DFT results

PET-MAD-S 1.6 (machine-learned potential) gives Ta$_{6}$C$_{3}$N (R3, rhombohedral) a V/N of 12.7 A^3/atom.
HSE06 hybrid DFT gives MnFe$_{3}$Co$_{3}$ (Fmm2, orthorhombic) a calculated band gap of 0.00 eV.
r2SCAN+rVV10 predicts that HfTiAsSb (P3m1, trigonal) (P3m1-type order, 12% pairs of dissimilar atoms) has an electronic DOS in a window of about ±0.4 eV centered on the Fermi energy of 0.548 states/eV per atom.
SCAN gives GaBN$_{2}$ (P$\bar{4}$m2, tetragonal) a conduction-band effective mass of 0.45 m_e.
DFT-LDA predicts that TaW$_{5}$Mo$_{4}$ (P4/mmm, tetragonal) (ε$_{biax}$ = +1.5% in the (001) plane) has a calculated band gap of 0.00 eV.
r2SCAN meta-GGA gives AuPd$_{4}$NiSn$_{2}$ (Amm2, orthorhombic) an electronic DOS in a window of about ±0.2 eV centered on the Fermi energy of 0.419 states/eV per atom.
DFT-LDA gives Co$_{2}$NiAl$_{3}$ (P4/mmm, tetragonal) an electronic DOS in a window of about ±0.2 eV centered on the Fermi energy of 0.573 states/eV per atom.
PET-MAD-S 1.6+D3(BJ) (machine-learned potential) predicts that C12H4F4Cl2O2 (P-1) has a K$_{0}$ of 10 GPa.
rVV10 predicts that TiTa$_{2}$VS$_{8}$ (P2/m, monoclinic) has a V/N of 19.5 A^3/atom.
DFT (PBEsol) gives NbCo$_{3}$Ge$_{2}$ (P6$_{3}$/mmc, hexagonal) a calculated band gap of 0.00 eV.
PBEsol+DMFT gives Ca$_{4}$RuO$_{6}$ (R$\bar{3}$c, rhombohedral) a calculated band gap of 0.62 eV.
r2SCAN meta-GGA gives Sc$_{8}$Te$_{3}$Se$_{9}$ (C2, monoclinic) (ε$_{biax}$ = +1.5% in the (010) plane) a strain energy per atom of 3.288 meV atom⁻¹ and a ⟨σ$_{∥}$⟩ (tension positive) of 1.412 GPa.
PET-OMat-S (machine-learned potential) predicts that Pt$_{3}$Au$_{7}$ (Amm2, orthorhombic) has a V/N of 17.2 A^3/atom.
SevenNet-0 (machine-learned potential) gives V$_{6}$MoRu (P4/mmm, tetragonal) a polycrystalline shear modulus in the Voigt-Reuss-Hill approximation of 23.57 GPa, a Hill-averaged Young's modulus of 68.37 GPa, a C$_{11}$ of 256.6 GPa, a C$_{12}$ of 246.4 GPa, a C$_{13}$ of 192.1 GPa and a C$_{33}$ of 302.0 GPa.
v2-sregTM gives PdBaSiGe2 (#107) (+2.25% biaxial strain in the (001) plane) an electronic DOS in a window of about ±0.2 eV centered on the Fermi energy of 0.400 states/eV per atom.
DFT (PBEsol) gives LuAuSSe (C2/m, monoclinic) a conduction-band effective mass of 0.14 m_e.
DFT (PBEsol) predicts that FeCo6Sb (P4/mmm) has a formation energy per atom of 0.05 eV/atom.
DFT-LDA gives Föppl-structure lithium peroxide (relaxed from P63/mmc) a V/N of 7.8 A^3/atom. In the lab, LiO (P63/mmc) shows a volume of 8.37 Å³/atom (diffraction).
r2SCAN meta-GGA predicts that Ag$_{2}$B (P6$_{3}$/mmc, hexagonal) has a formation energy per atom of 0.80 eV/atom.
GW (G₀W₀@r2SCAN) predicts that carbon ditelluride (Pbcn, orthorhombic) (ε$_{biax}$ = +1.6% in the (001) plane) has a calculated band gap of 2.54 eV.
r2SCAN+SOC gives Ta$_{2}$TiMo$_{5}$ (I4/mmm, tetragonal) a V/N of 16.1 A^3/atom.
r2SCAN meta-GGA gives Au2CuIn (I4/mmm) an electronic DOS in a window of about ±0.2 eV centered on the Fermi energy of 0.264 states/eV per atom and a mean Fermi speed of 13.95 10⁵ m/s.
r2SCAN+rVV10 gives TiNb$_{2}$Cu (P4mm, tetragonal) an electronic DOS in a window of about ±0.2 eV centered on the Fermi energy of 0.898 states/eV per atom and a mean Fermi speed of 3.566 10⁵ m/s.
PET-OMat-S (machine-learned potential) predicts that LaCuCoP$_{2}$ (I$\bar{4}$m2, tetragonal) has a formation energy per atom of -0.82 eV/atom.